Computed values

- (11-20)-oriented ordered In0.6Ga0.4P0.6As0.4 surface [R3m], 6.1 Å thick: r²SCAN ionization potential 5.4 eV
- trigonal elemental selenium [P3_221], P_Se center, 11.1% P-doped: r2SCAN+D3(BJ) lattice constant c 5.075 Å, mean distance from the doped site to its 2 nearest neighbours 2.249 Å, change in volume per atom -4.442 %
- zinc blende gallium monophosphide [F-43m]: GGA-PBEsol volume 21 Å³ per atom [measured: volume = 20.24 Å³/atom (diffraction)]
- Ge2SbGaTe5 [P3m1], Ge_Sb^0 center, 36-atom host supercell, chemical potentials taken from the elemental phases: r²SCAN (remark: doubtful: it includes the strain energy of another functional's geometry) formation energy 0.2 eV
- Rh2Bi [Fm-3m], V_Bi^0 center, Rh-rich case, periodic cell with 24 atoms: r²SCAN formation energy 3.2 eV
- α-caesium lead bromide: PBE+D3(BJ) calculated band gap 1.5 eV
- HfTa2MoW2C6 [Pm]: GGA-PBE (remark: doubtful: the cell and its end members may not have kept one structure) energy of mixing from HfTa2Mo3C6 and HfTa2W3C6 in the Pm structure 0.695 meV/atom
- α-plumbous oxide [P4/nmm], ultrathin sheet, layer count 1: GGA-PBE calculated band gap 2.6 eV [measured: bulk PbO (litharge (α, tetragonal), P4/nmm): band gap = 1.9 eV]